DFT results

| Formula | Symmetry | System | experiment | Method | Remark | Result |
|---|---|---|---|---|---|---|
| GeSi₃C₄ | P3m1 | ε_[0001] = +1.5%, uniaxial | - | GFN1-xTB (tight binding) | - | mean atomic volume 11.7 Å3/atom |
| HfZr2SiO8 | C222 | - | - | GGA-PBEsol | - | electron band mass 0.87 m_0 |
| Zn2Sb | P4/nmm | - | - | GGA-PBEsol | - | mean atomic volume 18.6 Å3/atom |
| InSbSe3 | R3m | -1.5% biaxial strain in the (0001) plane | - | rVV10 | doubtful | electron band mass 0.18 m_0 |
| Ta₆CN₂ | C2/m | (001) biaxial strain, ε = -1.2% | - | r²SCAN | - | DOS near EF (about ±0.2 eV) 0.395 states/eV per atom; E(ε) − E(0) 4.932 meV per atom; direction-averaged in-plane stress σip (positive for tension) -4.865 GPa |
| quartz (silica) | P3₂21 | (0001) biaxial strain, ε = +2.4% | unstrained SiO2 (P3121): band gap 8.6 eV (XPS valence edge plus core-level electron energy loss onset) | GW (G₀W₀@PBE) | - | theoretical electronic band gap 8.73 eV |
| HfGeZrTiO8 | I-4 | +1.6% biaxial strain in the (001) plane | - | r²SCAN | - | electron band mass 2.64 m_0 |
| Sr₂NbZrO₆ | P4/mmm | under an applied pressure of 2 GPa | - | GGA-PBE | - | DOS near EF (about ±0.2 eV) 0.212 states/eV per atom |
| Sb2Se2Te | - | sheet, +3% biaxial strain in its plane | - | rev-vdW-DF2 | doubtful | VBM depth below vacuum 4.49 eV |
| Cs2PbCdBr6 | Pmm2 | -1.2% uniaxial strain along [010] | - | PET-OMAD-S (machine-learned potential) | - | mean atomic volume 36.8 Å3/atom |
| Ca₃MgO₄ | P4/mmm | - | - | rigid-ion Morse (force field) | - | incompressibility 126 GPa |
| Hf₂NbC₂N | I4mm | - | - | PET-MAD-S 1.6 (machine-learned potential) | - | incompressibility 237 GPa |
| NiPtAsI | P3m1 | under an applied pressure of 4 GPa | - | GGA-PBE | - | lattice parameter a 3.783 angstrom; length of lattice vector c 6.172 angstrom; D_calc 9.889 g/cc; nearest-neighbor distance averaged over all atoms 2.555 angstrom; shortest bond length from I to its first coordination sphere 2.679 angstrom; longest I bond length in the first coordination shell 2.679 angstrom |
| rock-salt KCl | Fm-3m | - | shear modulus 10 GPa (cubic, 293 K, polycrystal average from single-crystal data), Young's modulus 25 GPa (cubic, 293 K, polycrystalline average calculated from single-crystal elastic data), C11 40 GPa (NaCl type, single crystal), C12 6.9 GPa (cubic, single crystal, 298 K, adiabatic), C44 6.2 GPa (rock-salt, single crystal, 293 K) | GGA-PBE | - | G_VRH 9.25 GPa; modulus of elasticity (Hill average) 23.34 GPa; c11 36.29 GPa; c12 6.32 GPa; c44 6.63 GPa |
| ZB gallium arsenide | - | -4.5% strain along the [111] axis, no transverse cell relaxation | unstrained GaAs (F-43m): highest zone-centre phonon 267.5 cm⁻¹ (zone-centre TO phonon) | PBE+D3(BJ) | without LO-TO splitting | highest Γ-point phonon frequency 287 cm-1 |
| KAgAlF₅ | Pmmm | [001]–[100] shear strain: +2.25% | - | GGA-PBEsol | - | E(ε) − E(0) 0.319 meV per atom; shearing stress (τ) 0.303 GPa |